Computed values

crystal; symmetry; system; functional; remark; result; measured
CaAgBi; P4/nmm; -; PET-OMat-S (machine-learned potential); -; "elastic stiffness coefficient c44 11.46 GPa; ν_VRH 0.325; longitudinal sound speed in the polycrystalline material 2.878 km s⁻¹; transverse sound velocity vt of the polycrystalline aggregate 1.464 km s⁻¹; Debye temperature derived from elastic moduli 161.5 K"; CaAgBi (P63mc): Debye temperature = 185 K (single crystal, calorimetric, low-temperature Cp/T fit with T^3 and T^5 terms)
Cr4AuGeC2; P-6m2; -; SevenNet-0 (machine-learned potential); -; "elastic stiffness coefficient c44 65.54 GPa; ν_VRH 0.358; longitudinal sound speed in the polycrystalline material 5.671 km s⁻¹; transverse sound velocity vt of the polycrystalline aggregate 2.670 km s⁻¹; Debye temperature derived from elastic moduli 398.6 K"; -
Ti2ZnN; R-3m; -; PET-MAD-S 1.6 (machine-learned potential); -; "elastic stiffness coefficient c44 82.51 GPa; ν_VRH 0.236; longitudinal sound speed in the polycrystalline material 6.827 km s⁻¹; transverse sound velocity vt of the polycrystalline aggregate 4.015 km s⁻¹; Debye temperature derived from elastic moduli 565.4 K"; -
tetragonal HgCdMg2Se4; I-42m, No. 121; -; PET-OMAD-S (machine-learned potential); -; "elastic stiffness coefficient c44 19.64 GPa; ν_VRH 0.374; longitudinal sound speed in the polycrystalline material 3.563 km s⁻¹; transverse sound velocity vt of the polycrystalline aggregate 1.596 km s⁻¹; Debye temperature derived from elastic moduli 178.1 K"; -
trigonal Ti3CrC2N2; P3m1, No. 156; on the lattice of CrMo3C2N2; MACE-MPA-0 (machine-learned potential); -; "elastic stiffness coefficient c44 81.98 GPa; ν_VRH 0.315; longitudinal sound speed in the polycrystalline material 9.126 km s⁻¹; transverse sound velocity vt of the polycrystalline aggregate 4.739 km s⁻¹; Debye temperature derived from elastic moduli 739.9 K"; -
trigonal SnCd3Pb2Se6; P3m1, No. 156; -; PET-OMAD-S (machine-learned potential); -; "elastic stiffness coefficient c44 30.73 GPa; ν_VRH 0.319; longitudinal sound speed in the polycrystalline material 3.435 km s⁻¹; transverse sound velocity vt of the polycrystalline aggregate 1.770 km s⁻¹; Debye temperature derived from elastic moduli 202.1 K"; -
rhombohedral Al3GaP3Sb; R3m, No. 160; -; GFN1-xTB (tight binding); -; "elastic stiffness coefficient c44 26.10 GPa; ν_VRH 0.314; calculated Vickers hardness (empirical relation) 4.559 GPa; longitudinal sound speed in the polycrystalline material 5.743 km s⁻¹; transverse sound velocity vt of the polycrystalline aggregate 2.991 km s⁻¹; Debye temperature derived from elastic moduli 353.1 K"; -
tetragonal Sc2MgSe4; I-4, No. 82; -; PET-OMat-S+D3(BJ) (machine-learned potential); -; "elastic stiffness coefficient c44 11.99 GPa; ν_VRH 0.365; longitudinal sound speed in the polycrystalline material 3.218 km s⁻¹; transverse sound velocity vt of the polycrystalline aggregate 1.482 km s⁻¹; Debye temperature derived from elastic moduli 163.7 K"; -
tetragonal InAu4Ba2Si3; P-4m2, No. 115; -; PET-OMat-S (machine-learned potential); -; "elastic stiffness coefficient c44 33.06 GPa; ν_VRH 0.361; longitudinal sound speed in the polycrystalline material 3.326 km s⁻¹; transverse sound velocity vt of the polycrystalline aggregate 1.549 km s⁻¹; Debye temperature derived from elastic moduli 182.6 K"; -
rhombohedral In7As4Sb3; R3, No. 146; -; SevenNet-l3i5 (machine-learned potential); -; "elastic stiffness coefficient c44 15.14 GPa; ν_VRH 0.324; calculated Vickers hardness (empirical relation) 2.515 GPa; longitudinal sound speed in the polycrystalline material 3.454 km s⁻¹; transverse sound velocity vt of the polycrystalline aggregate 1.762 km s⁻¹; Debye temperature derived from elastic moduli 184.2 K"; -
tetragonal AgNi3Ir4; P-4m2, No. 115; -; MACE-MPA-0 (machine-learned potential); -; "elastic stiffness coefficient c44 112.8 GPa; ν_VRH 0.315; longitudinal sound speed in the polycrystalline material 4.865 km s⁻¹; transverse sound velocity vt of the polycrystalline aggregate 2.528 km s⁻¹; Debye temperature derived from elastic moduli 352.8 K"; -
tetragonal In8CuCoNi2; P422, No. 89; -; PET-OMat-S (machine-learned potential); -; "elastic stiffness coefficient c44 19.30 GPa; ν_VRH 0.354; longitudinal sound speed in the polycrystalline material 3.252 km s⁻¹; transverse sound velocity vt of the polycrystalline aggregate 1.545 km s⁻¹; Debye temperature derived from elastic moduli 193.0 K"; -
tetragonal Ni5Fe; P4/mmm, No. 123; -; PET-OMat-S (machine-learned potential); -; "elastic stiffness coefficient c44 123.3 GPa; ν_VRH 0.292; longitudinal sound speed in the polycrystalline material 5.840 km s⁻¹; transverse sound velocity vt of the polycrystalline aggregate 3.163 km s⁻¹; Debye temperature derived from elastic moduli 473.9 K"; -
hexagonal ZnMg2BN3; P63/mmc, No. 194; -; PET-OMat-S (machine-learned potential); -; "elastic stiffness coefficient c44 26.45 GPa; ν_VRH 0.329; longitudinal sound speed in the polycrystalline material 7.202 km s⁻¹; transverse sound velocity vt of the polycrystalline aggregate 3.638 km s⁻¹; Debye temperature derived from elastic moduli 524.6 K"; -
Y5Sc3Bi6As2; R-3m; -; PET-OMAD-S+D3(BJ) (machine-learned potential); -; "elastic stiffness coefficient c44 63.85 GPa; ν_VRH 0.263; longitudinal sound speed in the polycrystalline material 4.012 km s⁻¹; transverse sound velocity vt of the polycrystalline aggregate 2.275 km s⁻¹; Debye temperature derived from elastic moduli 253.9 K"; -
tetragonal Al4InN2P3; I-4m2, No. 119; -; MACE-MPA-0 (machine-learned potential); -; "elastic stiffness coefficient c44 49.80 GPa; ν_VRH 0.344; calculated Vickers hardness (empirical relation) 5.698 GPa; longitudinal sound speed in the polycrystalline material 6.824 km s⁻¹; transverse sound velocity vt of the polycrystalline aggregate 3.327 km s⁻¹; Debye temperature derived from elastic moduli 435.0 K"; -
tetragonal Pd3Ni3Ta2Mg4; P4/mmm, No. 123; on the lattice of Mg4Ta2Pd3Pt3; PET-OMat-S (machine-learned potential); -; "elastic stiffness coefficient c44 59.80 GPa; ν_VRH 0.319; longitudinal sound speed in the polycrystalline material 3.817 km s⁻¹; transverse sound velocity vt of the polycrystalline aggregate 1.968 km s⁻¹; Debye temperature derived from elastic moduli 259.4 K"; -
KBiSTe; R3m; -; SevenNet-0 (machine-learned potential); -; "elastic stiffness coefficient c44 12.61 GPa; ν_VRH 0.319; longitudinal sound speed in the polycrystalline material 2.868 km s⁻¹; transverse sound velocity vt of the polycrystalline aggregate 1.479 km s⁻¹; Debye temperature derived from elastic moduli 153.8 K"; -
rhombohedral ZnCo4Zr2Y; R-3m, No. 166; -; MACE-MPA-0 (machine-learned potential); doubtful: it relaxed to a cell whose proportions differ from the given one's by over 8%; "elastic stiffness coefficient c44 59.53 GPa; ν_VRH 0.337; longitudinal sound speed in the polycrystalline material 4.844 km s⁻¹; transverse sound velocity vt of the polycrystalline aggregate 2.404 km s⁻¹; Debye temperature derived from elastic moduli 318.5 K"; -
rhombohedral Ni2CoSi4; R-3m, No. 166; on the lattice of PtNi2Si4; MACE-MPA-0 (machine-learned potential); -; "elastic stiffness coefficient c44 62.08 GPa; ν_VRH 0.329; longitudinal sound speed in the polycrystalline material 6.115 km s⁻¹; transverse sound velocity vt of the polycrystalline aggregate 3.087 km s⁻¹; Debye temperature derived from elastic moduli 428.2 K"; -
cubic W2HfTa; Fm-3m, No. 225; -; WC; -; "elastic stiffness coefficient c44 75.96 GPa; ν_VRH 0.353; longitudinal sound speed in the polycrystalline material 4.284 km s⁻¹; transverse sound velocity vt of the polycrystalline aggregate 2.044 km s⁻¹; Debye temperature derived from elastic moduli 264.9 K"; -
tetragonal SnMg2S4; I-42m, No. 121; -; PET-MAD-S 1.6+D3(BJ) (machine-learned potential); -; "elastic stiffness coefficient c44 26.50 GPa; ν_VRH 0.307; longitudinal sound speed in the polycrystalline material 4.268 km s⁻¹; transverse sound velocity vt of the polycrystalline aggregate 2.251 km s⁻¹; Debye temperature derived from elastic moduli 257.2 K"; -
cubic AlCoRuZr; F-43m, No. 216; -; PBEsol; -; "elastic stiffness coefficient c44 93.24 GPa; ν_VRH 0.286; longitudinal sound speed in the polycrystalline material 6.340 km s⁻¹; transverse sound velocity vt of the polycrystalline aggregate 3.470 km s⁻¹; Debye temperature derived from elastic moduli 474.6 K"; -
hexagonal GaMg7; P-6m2, No. 187; on the lattice of Mg7Sn; MACE-MPA-0 (machine-learned potential); -; "elastic stiffness coefficient c44 13.35 GPa; ν_VRH 0.293; longitudinal sound speed in the polycrystalline material 4.804 km s⁻¹; transverse sound velocity vt of the polycrystalline aggregate 2.601 km s⁻¹; Debye temperature derived from elastic moduli 304.1 K"; -
rhombohedral Pb3Si13; R3m, No. 160; -; PET-OMat-S (machine-learned potential); -; "elastic stiffness coefficient c44 30.30 GPa; ν_VRH 0.268; longitudinal sound speed in the polycrystalline material 5.061 km s⁻¹; transverse sound velocity vt of the polycrystalline aggregate 2.848 km s⁻¹; Debye temperature derived from elastic moduli 328.0 K"; -
cubic AlLiPdSc; F-43m, No. 216; on the lattice of ScNiLiAl; PBEsol; -; "elastic stiffness coefficient c44 81.37 GPa; ν_VRH 0.308; longitudinal sound speed in the polycrystalline material 6.446 km s⁻¹; transverse sound velocity vt of the polycrystalline aggregate 3.393 km s⁻¹; Debye temperature derived from elastic moduli 465.3 K"; -
Lu5Ru4In; P4/mmm; on the lattice of Sc5Ru4In; PET-OMat-S (machine-learned potential); -; "elastic stiffness coefficient c44 61.06 GPa; ν_VRH 0.323; longitudinal sound speed in the polycrystalline material 4.363 km s⁻¹; transverse sound velocity vt of the polycrystalline aggregate 2.230 km s⁻¹; Debye temperature derived from elastic moduli 284.8 K"; -
trigonal Cu3V2Ti2; P3m1, No. 156; -; PET-MAD-S 1.6 (machine-learned potential); -; "elastic stiffness coefficient c44 69.90 GPa; ν_VRH 0.265; longitudinal sound speed in the polycrystalline material 5.981 km s⁻¹; transverse sound velocity vt of the polycrystalline aggregate 3.381 km s⁻¹; Debye temperature derived from elastic moduli 471.8 K"; -
rhombohedral Cu3PdMg2; R-3m, No. 166; -; EAM (force field); -; "elastic stiffness coefficient c44 34.94 GPa; ν_VRH 0.348; longitudinal sound speed in the polycrystalline material 5.019 km s⁻¹; transverse sound velocity vt of the polycrystalline aggregate 2.425 km s⁻¹; Debye temperature derived from elastic moduli 324.0 K"; -
tetragonal AlCoFe2C; P4/mmm, No. 123; -; PET-OMat-S (machine-learned potential); -; "elastic stiffness coefficient c44 108.6 GPa; ν_VRH 0.243; longitudinal sound speed in the polycrystalline material 7.543 km s⁻¹; transverse sound velocity vt of the polycrystalline aggregate 4.394 km s⁻¹; Debye temperature derived from elastic moduli 665.6 K"; -
Ca6IrO; P-31m; -; HSE06; -; "elastic stiffness coefficient c44 5.51 GPa; ν_VRH 0.337; longitudinal sound speed in the polycrystalline material 3.417 km s⁻¹; transverse sound velocity vt of the polycrystalline aggregate 1.696 km s⁻¹; Debye temperature derived from elastic moduli 177.7 K"; -
Mg2Hg2ZnSe5; I-4m2; -; PET-MAD-S 1.6 (machine-learned potential); -; "elastic stiffness coefficient c44 26.00 GPa; ν_VRH 0.336; longitudinal sound speed in the polycrystalline material 3.617 km s⁻¹; transverse sound velocity vt of the polycrystalline aggregate 1.798 km s⁻¹; Debye temperature derived from elastic moduli 200.6 K"; -